First-principles data

According to LDA, FeN4 (P-1) has a magnetic moment of 0.0 μ_B/atom. At the PBEsol level, tetragonal BaAcGaO4 (I4mm, No. 107) shows a lowest zone-centre optic mode frequency (negative when imaginary) of 84.96 cm⁻¹, a mean electronic dielectric constant ε_∞ of 4.735 and a direction-averaged n(0) of 2.176. According to PET-OMat-S (machine-learned potential), YScB4 (P6/mmm) has an arithmetic mean of the Voigt and Reuss shear moduli of 171.8 GPa, a polycrystalline Young's modulus (Hill) of 378.0 GPa, an elastic tensor component C11 of 394.3 GPa, an elastic tensor component C12 of 16.58 GPa, an elastic tensor component C13 of 63.60 GPa and an elastic tensor component C33 of 342.2 GPa. At the r²SCAN+D3(BJ) level, tetragonal MgHfGa6 (P4/mmm, No. 123) shows a DOS near E_F (about ±0.2 eV) of 0.322 states/eV per atom. At the PBEsol+DMFT level, Hf2CrN (R-3m) shows a largest local d moment surviving at long times in the paramagnet of 4.329 μB and a largest instantaneous d-shell magnetic moment of 4.423 μB. According to r²SCAN, monoclinic Ba2Bi2O2Se3 (C2/m, No. 12) has a mean atomic volume of 27 Å³/atom. As measured, Ba2Bi2O2Se3 (P21/c) has a volume of 26.45 Å³/atom (295 K, diffraction). According to PBEsol, Hg4ZnS5 (I-4m2) (+1% uniaxial strain along [100]) has a mean atomic volume of 24 Å³/atom. According to PBEsol+DMFT, tetragonal Co2NiMgC (P4/mmm, No. 123) has a computed electronic band gap of 0.0 eV. At the SOGGA level, ZrCo2Sb2 (I4/mmm) shows a mean atomic volume of 17 Å³/atom. At the PBEsol level, cubic Ra2LaAsO6 (Fm-3m, No. 225) shows a bulk modulus B of 136 GPa. At the LDA level, hexagonal AlB2N3 (P6_3mc, No. 186) (P = 12 GPa) shows a computed electronic band gap of 3.5 eV. At the r²SCAN level, Ba2SnF6 (Immm) shows a hole eff. mass (directional harmonic avg.) of 2.668 mₑ.